Simulation summary

[SevenNet-l3i5 (machine-learned potential)] orthorhombic Co1 Pt1 Ru1 Si6 (space group No. 44): volume per atom = 14.6 Å^3/atom
[PBE] tetragonal C1 Mg6 N1 Zn2 (space group No. 123), ε_biax = +1.6% in the (100) plane: volume per atom = 16.8 Å^3/atom
[PBE] Mg3Al2N4 (space group C2/c): volume per atom = 11.1 Å^3/atom
[r2SCAN] Al2NP (space group P3m1): volume per atom = 14.9 Å^3/atom
[PET-OMAD-S (machine-learned potential)] cubic Ga1 Li2 Pt1 (space group No. 216): volume per atom = 13.4 Å^3/atom [measured: volume = 13.97 Å³/atom (diffraction)]
[SevenNet-l3i5 (machine-learned potential)] brookite titanium dioxide (space group No. 61), [010] axis strained uniaxially by -0.5%: volume per atom = 11.0 Å^3/atom [measured: unstrained TiO2 (Pbca): volume = 10.72 Å³/atom (diffraction)]
[CHGNet 0.3.0 (machine-learned potential)] cubic perovskite cesium lead bromide, [110] axis strained uniaxially by +2%: volume per atom = 43.9 Å^3/atom [measured: unstrained CsPbBr3 (Pm-3m): volume = 40.45 Å³/atom (diffraction)]
[r2SCAN+rVV10] trigonal Ge1 S7 Sb3 Sc1 (space group No. 156), [0001] axis strained uniaxially by -3%: volume per atom = 22.4 Å^3/atom
[PET-OMAD-S (machine-learned potential)] monoclinic Al2 C3 Hf5 (space group No. 12), P = 3 GPa: volume per atom = 15.2 Å^3/atom
[PBEsol] orthorhombic Al5 As2 P2 Sb1 (space group No. 44): volume per atom = 23.0 Å^3/atom
[PET-MAD-S 1.6 (machine-learned potential)] orthorhombic zirconium titanate (ZrTiO₄) (space group No. 47), [001] axis strained uniaxially by +2%: volume per atom = 11.9 Å^3/atom
[PET-OMat-S (machine-learned potential)] rhombohedral Cd1 Cu3 O8 Si1 Sn1 (space group No. 160), ε_biax = -3% in the (0001) plane: volume per atom = 11.4 Å^3/atom
[PBE] NbZr2O6 (space group P-3m1), +0.5% biaxial strain in the (11-20) plane: volume per atom = 11.0 Å^3/atom
[PBE] monoclinic C5 Hf1 Mo2 Ta2 (space group No. 12): volume per atom = 11.2 Å^3/atom
[PET-OMat-S+D3(BJ) (machine-learned potential)] CdHgZn2S4 (space group Cm), -1.2% biaxial strain in the (010) plane: volume per atom = 22.1 Å^3/atom
[PET-MAD-S 1.6 (machine-learned potential)] LiIrIn2 (space group Fm-3m): volume per atom = 17.0 Å^3/atom [measured: volume = 16.88 Å³/atom (diffraction)]